Formula & Symmetry & System & Functional & Remark & Net moment [μB per atom] & observed \\
\hline
orthorhombic CoFeLa & Imma & keeping the ScFeCo lattice & PBEsol & - & 0.53 & - \\
orthorhombic RuTiZrPb$_3$O$_9$ & Amm2 & -1.2% (100) biaxial strain & WC & - & 0.13 & - \\
Cr5NiTe8 & P2/m & - & PBEsol & - & 1.02 & - \\
trigonal In$_3$Cu$_4$Mn & P3m1 & keeping the AgCu$_4$In$_3$ lattice & PBEsol & - & 0.49 & - \\
rhombohedral Mn$_2$Cl$_2$BrI & R3m & +1% strain applied along the [0001] axis & rev-vdW-DF2 & - & 1.67 & - \\
perovskite-type Mn$_4$C & Pm$\bar{3}$m & +2.4% strain applied along the [001] axis & PBEsol & doubtful & 0.01 & - \\
CrBr2 & C2/m & - & r2SCAN+rVV10 & - & 0.00 & - \\
FeGaAl & P42/mmc & - & PBEsol & not the ground state & 0.27 & - \\
cubic FeTa & Pm$\bar{3}$m & collinear uudd ordering & mTASK & - & 0.00 & - \\
hexagonal Cu$_{15}$Co & P$\bar{6}$m2 & - & LDA & doubtful & 0.00 & - \\
Heusler Co$_2$MnSi & Fm$\bar{3}$m & +2.4% (001) biaxial strain & PBEsol & - & 1.25 & unstrained Co2MnSi (Heusler L2_1, Fm-3m): saturation moment per atom 1.25 μB (low temperature magnetometry) \\
MnSO4 & Cmcm & -1.2% biaxial strain in the (001) plane & r2SCAN & - & 0.83 & - \\